DFT results

O6 Ru1 Sr3 (No. 12) by TM => magnetic moment 0.20 μB per atom
Mo1 O3 (No. 63), -2% uniaxial deformation along [100] by r2SCAN+rVV10 => longest distance from O to its first shell of neighbours 1.937 Å, mean transverse strain 0.476 %
TaVIr6 (P-6m2) by MACE-MPA-0 (machine-learned potential) (remark: without LO-TO splitting) => highest zone-center phonon 183 cm⁻¹
In1 Sb2 Sn1 (No. 123), -3% (001) biaxial strain, out-of-plane dimension fixed by optB88-vdW (remark: doubtful: the k-mesh, or the interpolation on it, may be too coarse) => density of states within about 0.2 eV of the Fermi level 0.546 states/eV per atom, mean Fermi velocity 8.387 10⁵ m/s
Co5 Cr1 (No. 123) by DFT-PBEsol => magnetic moment 1.01 μB per atom
Ca3 N1 Sb2 Sc1 (No. 71), +0.5% uniaxial deformation along [010] by DFT-r2SCAN => volume 24.5 Å³ per atom
Mo1 Nb2 Se4 Te2 (No. 156), -1% uniaxial deformation along [1-100] by rev-vdW-DF2 => volume 23.7 Å³ per atom
SnSe (Pm-3m) by PET-MAD-S 1.6 (machine-learned potential) => volume 24.6 Å³ per atom; vs experiment: SnSe (Fm-3m): volume = 27.27 Å³/atom (diffraction)